Calculated properties

Crystal, Space group, Case, Functional, Remark, Result, measured
T1-phase NaNbO3, -, -, PBE, -, calculated smallest direct gap 1.852 eV, "NaNbO3 (Pbcm): smallest direct gap 4.45 eV (295 K, spectroscopic ellipsometry)"
CuScNF, P3m1, -, WC, doubtful, direction-averaged hole mass mh (harmonic mean) 5.493 m_0, -
PbSnO3, Pm-3m, pressure: 5 GPa, WC, -, atomic volume 13.5 A^3/atom, PbSnO3 (Fd-3m) at ambient pressure: volume 15.39 Å³/atom (diffraction)
Mg2Zn3O5, Imm2, -1% strain applied along the [100] axis, PBEsol, -, maximum first-shell bond length around oxygen 1.982 Å; mean strain normal to the load axis 0.355 %, -
LaMnAu2, P4/mmm, biaxially strained by +1% in the (001) plane, PBEsol, -, unit-cell parameter a 3.365 Å; cell length c 7.152 Å; density 12.05 g/cm^3; average nearest-neighbor distance ⟨dNN⟩ 2.882 Å; d_min(Mn–first shell) 2.773 Å; maximum first-shell bond length around manganese 2.773 Å, -
In4GaAlP6, Cm, "ε = +3% along [100], all other strain components zero", PBE, -, direction-averaged hole mass mh (harmonic mean) 0.125 m_0; strain energy per atom 7.023 meV per atom; axial stress under uniaxial loading (tensile positive) 2.970 GPa, -
GeBiSbTe4, -, two-dimensional crystal, r2SCAN, doubtful, VBM depth below vacuum 4.66 eV, -
HfSiO4, Cmmm, keeping the TiSiO4 lattice, GW (G0W0 from PBE), -, calculated smallest direct gap 3.827 eV, -
L12-ordered Fe3Pt, -, -2% strain applied along the [001] axis, MEAM (force field), -, strain energy per atom 1.119 meV per atom; axial stress under uniaxial loading (tensile positive) -1.317 GPa, -
LaB2C2, P4/mbm, -, vdW-DF-cx, -, DOS near EF (about ±0.2 eV) 0.198 states/eV per atom, -
ScTaB4, Pmmm, -, PET-OMAD-S (machine-learned potential), -, G_Hill 215.4 GPa; Hill Young's modulus EH 488.4 GPa, -
rocksalt NbC, Fm-3m, -, PBEsol, -, DOS near EF (about ±0.2 eV) 0.360 states/eV per atom; ⟨vF⟩ 8.202 10⁵ m/s; G_Hill 222.4 GPa; Hill Young's modulus EH 542.2 GPa; elastic stiffness coefficient c11 721.8 GPa; elastic stiffness coefficient c12 121.9 GPa, "shear modulus 188 GPa (B1, 300 K), Young's modulus 580 GPa, C11 620 GPa (rock salt, single crystal), C12 200 GPa (rock salt, single crystal)"